Calculated properties

At the PET-OMat-S (machine-learned potential) level, Cu₄AuAgI₄Br₄ (space group Imm2) shows a G_VRH of 6.58 GPa, a Young's modulus (Voigt–Reuss–Hill average) of 17.85 GPa, a highest Gamma-point phonon wavenumber of the calculated cell of 161.4 1/cm, an enthalpy of mixing ΔH_mix from the Cmm2 end members AgCu₂I₂Br₂ and AuCu₂I₂Br₂ of -0.204 meV per atom, a Poisson's ratio (Hill) of 0.357 and a longitudinal acoustic velocity (polycrystalline average) of 2.336 km s⁻¹. At the MEAM (force field) level, the (10-11) surface of Fe2Co3 (space group R-3m) (6.4 Å film) (remark: not the ground state) shows a specific surface energy of 2.3 J/m². At the PBEsol level, HgK₂Te₂ (space group C2/m) shows a separation of the closest pair of atoms of 2.608 Å. According to HSE03, a (001)-oriented surface of Cu₅Au₆Ni (space group Immm) (11.9 Å film) (remark: doubtful: it includes the strain energy of another functional's geometry) has a specific surface energy of 1.1 J/m². According to r2SCAN, a (010)-oriented surface of gallium orthotantalate (GaTaO₄) (space group Pna2₁) (9.3 Å film) has an ionization potential of 8.3 eV. According to r2SCAN, a (100)-oriented surface of IrRu₃Hf₄ (space group I4/mmm) (9.1 Å film) has a vacuum work function of 4.4 eV. According to rev-vdW-DF2, a neutral Ni vacancy (V_Ni) in Ni₂La₂GeSi (space group P4mm) (24-atom cell) has a N(E) within ~0.4 eV of EF of 0.902 states/eV per atom. According to optB88-vdW, Cr substituting for Au in delta-AuSn (space group P63/mmc) (1 in 16) (remark: doubtful: it includes the strain energy of another functional's geometry) has a ΔE_sub of 1.1 eV. According to HSE12, a sheet of LiSnBr3 (space group Cmc21) (1 layer) has an E_vac − E_CBM of 3.3 eV. At the HSEsol level, indium sulphide (In₂S₃) (space group Cmc2₁) shows a calculated energy band gap of 2.2 eV. In the lab, In2S3 (I41/amd) shows a band gap of 2.12 eV (powder, optical characterisation). According to OFR2, a Br dopant on a B site (Br_B) (5-fold site) in magnesium tetraboride (MgB₄) (space group Pnma) (1 in 32) has a ΔE_sub of 4.9 eV. According to PBEsol, a neutral Ge vacancy (V_Ge) in Fe₄HfGe₂ (space group P4₂/mnm) (28-atom cell, from the pure elements) has an E_form of 2.8 eV.